Computed values

zinc germanium dinitride (ZnGeN2) in Ima2, No. 46, 15 GPa by r2SCAN -> V/N 11.2 Å³/atom [lab value: ZnGeN2 (Pna21) at ambient pressure: volume 11.40 Å³/atom (diffraction)]
manganese(IV) oxide (MnO2) in P4_2nm, No. 102, under biaxial strain of -2% in the (001) plane by PBE -> V/N 9.2 Å³/atom [lab value: unstrained MnO2 (P42/mnm): volume 9.30 Å³/atom (diffraction)]
Ti2TaVSi4 in Pmm2, No. 25 by SevenNet-0 (machine-learned potential) (remark: doubtful: it relaxed to a cell whose proportions differ from the given one's by over 8%) -> V/N 15.3 Å³/atom
Al8Se5S3 in Pm, No. 6, under biaxial strain of +0.8% in the (001) plane by PBE+D3(BJ) -> V/N 23.7 Å³/atom
Ti2NbN3 in Immm, No. 71, uniaxial strain ∥ [100]: -0.75% by PBE -> V/N 10.0 Å³/atom
HfSi3C4 in P3m1, No. 156 by MACE-MPA-0 (machine-learned potential) -> V/N 12.0 Å³/atom
La2ScRuO6 in Fm-3m by PBEsol -> V/N 12.5 Å³/atom
Al2AsN in Cm, No. 8 by PET-OMAD-S (machine-learned potential) -> V/N 15.5 Å³/atom
Zr2CSn MAX phase by PET-OMAD-S (machine-learned potential) -> V/N 17.6 Å³/atom
CdZnS2 in R3m, No. 160 by MACE-MPA-0 (machine-learned potential) -> V/N 23.2 Å³/atom
Na3AsSe4 in P-42_1c, No. 114, under biaxial strain of +1.5% in the (001) plane by PET-OMat-S (machine-learned potential) -> V/N 26.4 Å³/atom
CrNiSe2 in P-3m1, No. 164, 2.5 GPa by PBE -> V/N 16.1 Å³/atom
SiGe in P3m1, No. 156, uniaxial strain ∥ [1-100]: -1.5% by PET-OMAD-S (machine-learned potential) -> V/N 21.0 Å³/atom
Na6Ni5Ag2O10 in Cm, No. 8 by PBE+U -> V/N 13.9 Å³/atom
W4Mo3N7 in P-6m2, No. 187, under biaxial strain of +2.4% in the (11-20) plane by PBEsol -> V/N 10.4 Å³/atom
Li2Ba2Mg2O5 in P-3m1 by PBE -> V/N 13.5 Å³/atom